Compound & Symmetry & Case & measured & Theory & Remark & Average volume per atom [Å^3/atom] \\
\hline
monoclinic Ag$_{5}$CuSn$_{2}$ & Pm, #6 & uniaxial strain ε = +1.5% along [100] & - & DFT (PBE) & - & 18.7 \\
B11 TiAg & P4/nmm, #129 & uniaxial strain ε = +1.5% along [001] & unstrained TiAg (P4/mmm): volume 17.17 Å³/atom (diffraction) & PET-MAD-S 1.6 (machine-learned potential) & - & 17.3 \\
orthorhombic ZnPbPSb & I2$_{1}$2$_{1}$2$_{1}$, #24 & - & - & DFT (PBEsol) & - & 27.5 \\
orthorhombic HFeS$_{2}$ & Cmcm, #63 & at 6 GPa & - & CHGNet 0.3.0 (machine-learned potential) & - & 13.0 \\
MnBi & P63/mmc & - & volume 24.50 Å³/atom (diffraction) & DFT-LDA & - & 20.6 \\
tetragonal ordered W$_{0.5}$Mo$_{0.5}$O$_{3}$ & P4mm, #99 & - & - & r2SCAN meta-GGA & - & 14.1 \\
cubic Ba$_{2}$TiSnO$_{6}$ & Fm$\bar{3}$m, #225 & at 8 GPa & - & SevenNet-0 (machine-learned potential) & - & 13.2 \\
NaLiVO2 & Cm & +1.5% uniaxial strain along [010] & - & DFT (PBE) & - & 12.6 \\
orthorhombic MoAg & Cmmm, #65 & uniaxial strain ε = +1% along [001] & - & DFT (PBEsol) & - & 15.7 \\
half-Heusler HoPtBi & - & - & - & PET-OMat-S (machine-learned potential) & not the ground state & 25.3 \\
Hg2Zn2SeTe3 & Pm & +2% biaxial strain in the (001) plane & - & PET-OMAD-S (machine-learned potential) & - & 30.4 \\
zincblende WC & - & - & WC (P-6m2): volume 10.32 Å³/atom (diffraction) & DFT-LDA & - & 12.5 \\
trigonal Pb$_{2}$Ga$_{2}$Te$_{5}$ & P$\bar{3}$m1, #164 & biaxially strained by -2% in the (11$\bar{2}$0) plane & - & rev-vdW-DF2 & - & 29.7 \\
monoclinic ordered Cd$_{0.75}$Zn$_{0.25}$Se & Pm, #6 & uniaxial strain ε = +1.6% along [100] & - & Stillinger-Weber (force field) & - & 26.6 \\
cubic perovskite SrCoO3 & Pm-3m & +2% biaxial strain in the (111) plane & unstrained SrCoO3 (Pm-3m): volume 11.23 Å³/atom (diffraction) & DFT (PBEsol) & - & 11.1 \\
cubic Laves phase NaPt$_{2}$ & - & - & volume 17.45 Å³/atom (diffraction) & DFT (PBEsol) & - & 17.4 \\